Calculated properties

| Compound | Space group | Case | Theory | Remark | Result | lab value |
|---|---|---|---|---|---|---|
| AgPSe | No. 62 | (100)-oriented surface, film thickness 6.1 Å | LDA | - | mean density of states in a window of roughly ±0.2 eV centred on E_F 0.141 states/eV per atom | - |
| Co7Ti2 | No. 69 | (001)-oriented surface, film thickness 11.6 Å | r2SCAN | doubtful | vacuum work function 4.59 eV | - |
| beta-diniobium carbide | No. 162 | Na_Nb, 1-in-18 replacement | r2SCAN | - | mean density of states in a window of roughly ±0.4 eV centred on E_F 0.488 states/eV per atom | - |
| AuLaPd2 | No. 51 | Ba_La, 1-in-8 replacement | r2SCAN | - | a 5.430 angstrom; lattice constant b 4.372 angstrom; lattice constant c 7.023 angstrom; average bond length at the dopant site (13 nearest neighbors) 3.375 angstrom; ΔV_atom/V_atom 1.220 % | - |
| MgSnSr | No. 62 | - | PBEsol | - | atomic volume 28.7 Å³/atom | volume 29.35 Å³/atom (diffraction) |
| AuLa2PtZn4 | No. 38 | Ni_Pt, 1-in-4 replacement | PBEsol | - | mean density of states in a window of roughly ±0.4 eV centred on E_F 0.565 states/eV per atom | - |
| Pb2CdTe3 | P-3m1 | (10-10) surface, 11.6 Å film | HSE06 | - | E_vac − E_CBM 4.01 eV | - |
| CaGa2PdPt | No. 119 | Sn_Ga, 1-in-10 replacement | BEEF-vdW | doubtful: it includes the strain energy of another functional's geometry | substitutional energy 0.43 eV | - |
| LaScSe2 | No. 166 | (11-20)-oriented surface, film thickness 15.9 Å | r2SCAN | - | vacuum work function 2.62 eV | - |
| As4CdIn2Si | No. 121 | neutral In_Si, 32-atom supercell, referenced to the pure elements | MACE-MPA-0 (machine-learned potential) | - | formation energy E_f 0.22 eV | - |
| Al2In2N7OSc4 | No. 160 | well-separated dopants | PET-OMat-S (machine-learned potential) | doubtful: the cell, or its vacuum, may be too small for this result | E_int of the pair (< 0 for attraction) 0.729 eV | - |
| As4Ga2Sr3 | No. 12 | Zn_Ga, 1-in-6 replacement | PBEsol | - | mean density of states in a window of roughly ±0.4 eV centred on E_F 0.210 states/eV per atom | - |
| Ag3BiO4 | No. 218 | - | r2SCAN | - | mean density of states in a window of roughly ±0.4 eV centred on E_F 0.445 states/eV per atom; G_Hill 11.12 GPa; Young's modulus E in the Hill approximation 32.35 GPa; Poisson's ratio (Voigt–Reuss–Hill average) 0.454; polycrystalline longitudinal sound velocity 3.923 km s⁻¹; v_t (polycrystal) 1.139 km s⁻¹ | - |
| chalcopyrite BCuS2 | - | - | mBJ | - | computed largest gap near E_F 2.298 eV; computed energy separation between the highest filled and lowest empty states 2.298 eV | optical gap 3.61 eV (at an unstated temperature, by diffuse reflectance, on a powder) |
| CdPb4S5 | No. 71 | (100)-oriented surface, film thickness 8.2 Å | r2SCAN | - | ionization potential (IP) 4.89 eV | - |
| MnPt2Zr | No. 139 | - | r2SCAN | - | net magnetization 1.04 μB per atom | - |